First-principles data

Fr2GeF6 (P-3m1) | r²SCAN | hole mass (in the ab plane): 19 m_e | hole mass (along c): 32 m_e
TlOsP₂O₈ (P3̄, No. 147) | r²SCAN | hole mass (in the ab plane): 3.6 m_e
SnBe₂BaCl₈ (R3̄, No. 148) | r2SCAN+rVV10 | hole mass (in the ab plane): 2.6 m_e | hole mass (along c): 8.4 m_e
BaH₂TeO₂F₄ (Pmn2₁, No. 31) | r²SCAN | hole mass (along a): 9.5 m_e | hole mass (along c): 30 m_e
IrSm₂LiO₆ (P2₁/c, No. 14) | r²SCAN | hole mass (at 18° from a): 4.3 m_e | hole mass (at 18° from the normal to the ab plane): 16 m_e
SbOF (Pnma, No. 62) | r2SCAN+rVV10 | hole mass (along a): 1.4 m_e | hole mass (along c): 4.2 m_e | hole mass (along b): 16 m_e
BaCa5As4 (C2/m) | r2SCAN+rVV10 | hole mass (at 3° from c): 0.45 m_e | hole mass (along b): 0.97 m_e | hole mass (at 3° from the normal to the bc plane): 6.4 m_e
MnZnBaSe₃ (Cmcm, No. 63) | r2SCAN+rVV10 | hole mass (along a): 0.41 m_e | hole mass (along b): 3.4 m_e | hole mass (along c): 5.0 m_e
C₁₀H₁₂N₂O₄Zn (P2/c, No. 13) | r2SCAN+rVV10 | hole mass (at 12° from [10−1]): 3.8 m_e | hole mass (along b): 17 m_e | hole mass (at 32° from the normal to the bc plane): 21 m_e
KPmSe2 (R-3m) | r2SCAN+rVV10 | hole mass (in the ab plane): 0.53 m_e | hole mass (along c): 2.7 m_e
AgTl₃K₃Br₈ (C2/m, No. 12) | r2SCAN+rVV10 | hole mass (at 14° from the normal to the ab plane): 0.96 m_e | hole mass (at 14° from a): 3.9 m_e | hole mass (along b): 4.4 m_e
GeS (P6₃mc, No. 186) | r2SCAN+rVV10 | hole mass (in the ab plane): 2.1 m_e | hole mass (along c): 0.20 m_e [observed: GeS (orthorhombic layered, Pnma): hole mass 2.44 m_e (along c, 77 K, ARPES)]